{"compound": "Ba3SrNi4O8", "space_group": "Imm2", "system": "+0.5% uniaxial strain along [001]", "method": "HSE06 hybrid DFT", "calculated band gap [eV]": 2.91}
{"compound": "MgCd3S2Se2", "space_group": "Fmm2", "method": "HSE06 hybrid DFT", "calculated band gap [eV]": 2.23}
{"compound": "monoclinic C4H7BrINSe2", "space_group": "Cc, #9", "system": "on the lattice of C4H7BrINS2", "method": "HSE06 hybrid DFT", "calculated band gap [eV]": 3.38}
{"compound": "monoclinic MoTi2HfC2N2", "space_group": "C2, #5", "system": "Imm2 order", "method": "r2SCAN meta-GGA", "calculated band gap [eV]": 0.00}
{"compound": "Y4IrS3", "space_group": "Cmmm", "method": "rSCAN", "calculated band gap [eV]": 0.00}
{"compound": "cubic CuPdPtRu", "space_group": "F-43m, #216", "system": "on the lattice of FePtPdCu", "method": "DFT-LDA", "calculated band gap [eV]": 0.00}
{"compound": "monoclinic Ga4SeS3", "space_group": "C2/m, #12", "system": "C2/m order with 50% unlike pairs", "method": "GW (G0W0@r2SCAN)", "calculated band gap [eV]": 2.65}
{"compound": "SnSb2O6", "space_group": "C2/c", "system": "-2.4% biaxial strain in the (001) plane, other dimensions held", "method": "HSE06 hybrid DFT", "calculated band gap [eV]": 0.50}
{"compound": "tetragonal Mg2K3F7", "space_group": "I4/mmm, #139", "system": "-2% biaxial strain in the (001) plane", "method": "r2SCAN0", "calculated band gap [eV]": 10.46}
{"compound": "orthorhombic Zn5MgO6", "space_group": "C222, #21", "system": "+1.6% biaxial strain in the (010) plane", "method": "WC", "calculated band gap [eV]": 0.91}
{"compound": "hexagonal ZnCoLa", "space_group": "P-62m, #189", "system": "on the lattice of LaIrZn", "method": "r2SCAN meta-GGA", "calculated band gap [eV]": 0.00}
{"compound": "cubic Ga6Ca4O12S", "space_group": "I-43m, #217", "method": "HSE06 hybrid DFT", "calculated band gap [eV]": 4.21}
{"compound": "hexagonal GaSe (gallium(II) selenide)", "space_group": "P63/mmc, #194", "method": "M06-SX", "calculated band gap [eV]": 0.00, "observed": "GaSe (phase not stated): band gap 2.02 eV (298 K)"}
{"compound": "NaNbWO6", "space_group": "P-421m", "system": "+1% biaxial strain in the (001) plane, other dimensions held", "method": "HSE06 hybrid DFT", "calculated band gap [eV]": 3.89}
{"compound": "Sn3Ge3SeS3Te2", "space_group": "P1", "system": "P1 order with 38% unlike pairs", "method": "DFT (PBEsol)", "calculated band gap [eV]": 0.00}
{"compound": "orthorhombic HfAu2BaSe4", "space_group": "I222, #23", "system": "on the lattice of BaAg2HfSe4", "method": "DFT (PBEsol)", "calculated band gap [eV]": 0.40}
{"compound": "rhombohedral BFO", "system": "+1% biaxial strain in the (11-20) plane", "method": "HSE06 hybrid DFT", "calculated band gap [eV]": 3.54}
{"compound": "tetragonal I (elemental iodine)", "space_group": "I4/mmm, #139", "system": "at 4 GPa", "method": "HSE06+D3(BJ)", "calculated band gap [eV]": 0.00, "observed": "I (phase not stated) at ambient pressure: band gap 1.3 eV (approximate)"}
{"compound": "orthorhombic Zn2SeS", "space_group": "Pmc21, #26", "method": "evGW0@r2SCAN", "calculated band gap [eV]": 3.19}
{"compound": "tetragonal Cu3CS4", "space_group": "I-42m, #121", "method": "HISS", "calculated band gap [eV]": 0.00}
{"compound": "monoclinic Sn4SeS3", "space_group": "Cm, #8", "system": "Cm order with 50% unlike pairs", "method": "GW (G0W0@HSE06)", "calculated band gap [eV]": 0.70, "observed": "SnS0.75Se0.25 (alloy, orthorhombic, Pnma): smallest direct gap 1.2 eV (film, UV-Vis transmission)"}
{"compound": "urea (CH4N2O)", "space_group": "P-421m", "method": "HSE06+D3", "calculated band gap [eV]": 6.69, "observed": "optical gap 6.18 eV (optical data)"}
{"compound": "trigonal Nb2C (niobium subcarbide)", "space_group": "P-3m1, #164", "system": "+2% biaxial strain in the (11-20) plane, other dimensions held", "method": "HSEsol", "calculated band gap [eV]": 0.00, "observed": "unstrained NbC0.5 (alloy, orthorhombic): band gap 0 eV (a metal, no gap)"}
{"compound": "trigonal CrLiRb2I6", "space_group": "P-3m1, #164", "system": "-0.75% biaxial strain in the (0001) plane", "method": "HSE06 hybrid DFT", "calculated band gap [eV]": 1.88}